revPBE predicts that jadarite NaLiHSiB₃O₈ has a compression modulus of 47 GPa.
SCAN predicts that Nd₁₀OSe₁₄ (space group I4₁/acd) has a unit-cell parameter a of 15.690 angstrom and a c of 20.771 angstrom. When it is measured, a = 15.598, c = 20.629 Å (293 K, diffraction).
r²SCAN0 gives brucite (magnesium hydroxide) (remark: without LO-TO splitting) a maximum zone-center phonon frequency (no LO-TO splitting) of 3959 cm-1. When Mg(OH)2 (P-3m1) is measured, the highest zone-centre phonon is 3698 cm⁻¹ (brucite, A2u O-H stretching mode, IR-active).
MS2 gives ulexite (NaCaB₅O₆(OH)₆·5H₂O) a compression modulus of 35 GPa.
HSE06 gives barium magnesium fluoride (space group Cmc2₁) an electronic dielectric constant of 2.15.
vdW-DF-cx gives LuNiSi₃ (space group Cmmm) an enthalpy of formation of -0.70 eV/atom.
PBEsol predicts that rock-salt sodium bromide has a cell volume per atom of 26.0 Å³/atom. Measurements on it find a volume of 26.65 Å³/atom (305 K, diffraction).
RPBE gives double perovskite barium nickel tungstate a cell volume per atom of 13.9 Å³/atom. In experiments on Ba2NiWO6 (Fm-3m), the volume is 13.11 Å³/atom (diffraction).
RPBE gives alpha-cesium chloride (space group Pm3̄m) an enthalpy of formation of -1.88 eV/atom. In the lab, CsCl (Pm-3m) shows a formation enthalpy of -442.8 kJ/mol (298 K).
PET-OMat (a learned potential that was trained on PBE), at its own relaxed structure and not DFT's gives full-Heusler Rh₂MnGe an enthalpy of formation of -0.41 eV/atom.
r²SCAN+rVV10 gives CsYZnSe₃ (space group Cmcm) a unit-cell parameter a of 4.129 angstrom, a cell length b of 15.784 angstrom and a c of 10.908 angstrom. When it is measured, a = 4.141, b = 15.815, c = 10.928 Å (153 K, diffraction, on the paper's own axes).
PBEsol predicts that β-ruthenium tetraphosphide (space group P1̄) has an enthalpy of formation of -0.53 eV/atom.
vdW-DF-cx predicts that orthoferrite SmFeO3 (space group Pnma) has an enthalpy of formation of -2.54 eV/atom. In experiments on SmFeO3 (Pnma), the formation enthalpy is -1367 kJ/mol (compiled experimental thermochemistry).
r²SCAN+D3 gives yttrium orthoaluminate (space group Pnma) a c33 of 396 GPa, a c44 of 150 GPa and a c66 of 173 GPa.
r²SCAN+rVV10 predicts that tetragonal triuranium silicide has a unit-cell parameter a of 5.940 angstrom and a c of 8.524 angstrom. As measured, it has a = 6.029, c = 8.696 Å (tI16).
r²SCAN0 gives sursassite Mn₂Al₃Si₃O₁₁(OH)₃ an enthalpy of formation of -2.71 eV/atom.
HSE06 predicts that cubic calcium zirconate has a unit-cell parameter a of 4.102 angstrom. In the lab, it shows a = 4.02 Å (diffraction).
r²SCAN+U, with Ce³⁺ and U = 5 eV predicts that CeRu4P12 (space group Im-3) (on the r2SCAN structure) has a computed band-gap energy of 0.00 eV. Experimentally, CeRu4P12 (Im-3) has an optical gap of 0.2 eV (filled skutterudite, optical).
LDA predicts that orthorhombic perovskite sodium magnesium fluoride has a shear modulus of a randomly oriented polycrystal of 47.2 GPa, an orientation-averaged Young's modulus of 119 GPa, an aggregate Poisson's ratio of 0.265, a c11 of 159 GPa, a c12 of 49.3 GPa and a c13 of 62.6 GPa. As measured, it has a shear modulus of 46.7 GPa (orthorhombic perovskite, single crystal, 298 K, isotropic average).
SCAN predicts that thorium dioxide (space group Fm3̄m) has a compression modulus of 203 GPa. In experiments on it, the bulk modulus is 193 GPa (298 K).
HSE06+D3 predicts that rock-salt lead selenide (space group Fm3̄m) has an enthalpy of formation of -0.61 eV/atom. In experiments on it, the formation enthalpy is -100 kJ/mol, or -0.5182 eV/atom (cubic, 298 K).
r²SCAN+D4 gives rock-salt rubidium fluoride an enthalpy of formation of -2.89 eV/atom. When it is measured, the formation enthalpy is -557.7 kJ/mol (298 K).
r²SCAN-L gives ZrGeTe4 (space group Cmc21) a unit-cell parameter a of 4.027 angstrom, a cell length b of 16.782 angstrom and a c of 11.165 angstrom. In the lab, it shows a = 3.986, b = 15.95, c = 11.021 Å (orthorhombic layered, single crystal XRD, on the paper's own axes).
HSE06+D3 gives zircon-type ytterbium orthovanadate a cell volume per atom of 12.6 Å³/atom. Experiment gives it a volume of 12.87 Å³/atom (diffraction).